Computed values

We ran DFT (PBEsol) on TiCdAs2 (R3m, no. 160) and found that its mean electron effective mass is 1.29 m_e.
We ran DFT (PBEsol) on tetragonal barium titanate (ε_[110] = -2.4%, uniaxial) and found that its mean transverse strain is 0.932 %.
When InScYN3 (C2/m, no. 12) (C2/m chemical order, 71% hetero-pairs) is calculated with PET-OMAD-S (machine-learned potential), the volume is 12.7 Å³/atom.
We ran DFT (LDA) on FeNi (Pm-3m, no. 221) (external pressure of 2.5 GPa) and found that its net magnetic moment is 1.65 μB/atom. In the lab, FeNi (alloy, Fm-3m) at ambient pressure shows a saturation moment per atom of 1.64 μB (magnetic induction).
We ran HSE06@PBE on cubic boron nitride and found that its calculated band gap is 5.85 eV. Experimentally, it has a band gap of 6.4 eV (cubic).
We ran PET-OMAD-S (machine-learned potential) on ScTaS2 (P-6m2, no. 187) and found that its formation energy is -1.06 eV/atom.
We ran SevenNet-0 (machine-learned potential) on BiAlSc2O6 (R3, no. 146) and found that its bulk modulus is 152 GPa.
When PtSn4Se10 (P-3m1, no. 164) (ε_[11-20] = +3%, uniaxial) is calculated with r²SCAN+rVV10, the mean transverse strain is -1.108 %.
We ran r²SCAN+D3(BJ) on SnAg (P63/mmc, no. 194) (remark: doubtful: it includes the strain energy of another functional's geometry) and found that its formation energy is 0.08 eV/atom.
We ran HSE06@PBE on Zn2SSe (P-4m2, no. 115) and found that its calculated smallest direct gap is 2.754 eV.
We ran DFT (PBEsol) on InScN2 (Pm, no. 6) (ε_[100] = -1.5%, uniaxial) and found that its energy relative to the unstrained cell is 2.757 meV/atom and its uniaxial stress, positive in tension is -4.831 GPa.
We ran TPSS on SrLiSn (P63/mmc) (+0.5% biaxial strain in the (0001) plane) and found that its volume is 28.8 Å³/atom.
When ZrAg2BaTe4 (Cmm2, no. 35) is calculated with DFT (PBE) (remark: without LO-TO splitting), the highest zone-center phonon frequency is 233 cm-1.
When Zr2BiNaO6 (P4/mmm, no. 123) is calculated with SevenNet-0+D3(BJ) (machine-learned potential) (remark: without LO-TO splitting), the highest zone-center phonon frequency is 763 cm-1.
We ran optB88-vdW on W4Se5Te3 (Cm) and found that its hole mass (harmonic mean over directions) is 0.934 m_e.
We ran DFT (PBE) on Sn2CuCdO6 (R3, no. 146) and found that its net magnetic moment is 0.10 μB/atom.
When AlGaNAs (P3m1, no. 156) is calculated with DFT (PBEsol), the density of states within about 0.2 eV of the Fermi level is 0.146 states/eV per atom and the mean Fermi velocity is 4.367 10⁵ m/s.
When vacancy-ordered double perovskite Rb2WCl6 (Fm-3m) is calculated with DFT (PBEsol), the density of states within about 0.2 eV of the Fermi level is 1.137 states/eV per atom.
When zirconium germanate (R-3m, no. 166) is calculated with DFT (r2SCAN), the formation energy is -2.59 eV/atom.
We ran DFT (LDA) on 2H-tantalum disulfide and found that its lowest optical phonon at the zone centre (negative if imaginary) is 35.66 cm⁻¹.
When Ni9PtFeMn (Amm2, no. 38) (+2.4% (001) biaxial strain) is calculated with DFT (PBEsol), the volume is 11.4 Å³/atom.
We ran PBE+SOC on a 2D form of GeSSe and found that its work function is 5.64 eV.
When WTi (Cmmm, no. 65) is calculated with DFT (PBE) (remark: without LO-TO splitting), the highest zone-center phonon frequency is 232 cm-1.
When a 2D form of GaSbSeTe2 is calculated with HSE03, the calculated band gap is 0.36 eV.
We ran DFT (PBEsol) on niobium pentoxide (P2/m, no. 10) and found that its volume is 13.7 Å³/atom. Experimentally, Nb2O5 (C2/c) has a volume of 11.91 Å³/atom (diffraction).
When BiTeCl (P63mc) (+1% biaxial strain in the (0001) plane) is calculated with PBE+D3(BJ), the lowest optical phonon at the zone centre (negative if imaginary) is 20.70 cm⁻¹.
When Mg3CdO4 (P-4m2, no. 115) is calculated with DFT (LDA), the calculated smallest direct gap is 1.644 eV.
We ran rev-vdW-DF2 on HfPtSe4 (P-3m1) (-2.25% biaxial strain in the (0001) plane) and found that its density of states within about 0.2 eV of the Fermi level is 0.110 states/eV per atom, its energy relative to the unstrained cell is 11.74 meV/atom and its mean in-plane stress, positive in tension is -3.623 GPa.
When In2TeSe (Cm, no. 8) (shear strain of +3.38% between the [001] and [010] directions) is calculated with SevenNet-l3i5+D3(BJ) (machine-learned potential), the energy relative to the unstrained cell is 1.570 meV/atom and the shear stress is 0.456 GPa.
We ran DFT (PBE) on CoFe3B4 (Pm, no. 6) (ε_[010] = -1.5%, uniaxial) and found that its net magnetic moment is 0.44 μB/atom.
We ran SevenNet-0 (machine-learned potential) on AlGa2InSb4 (R3m, no. 160) and found that its shear modulus (Hill average) is 14.31 GPa, its Young's modulus (Hill average) is 38.45 GPa, its elastic constant C11 is 60.10 GPa, its elastic constant C12 is 31.43 GPa, its elastic constant C13 is 30.26 GPa and its elastic constant C33 is 64.53 GPa.
We ran DFT (PBEsol) on half-Heusler TiNiSb (fixed NiMnSb cell) (remark: without LO-TO splitting) and found that its highest zone-center phonon frequency is 242 cm-1.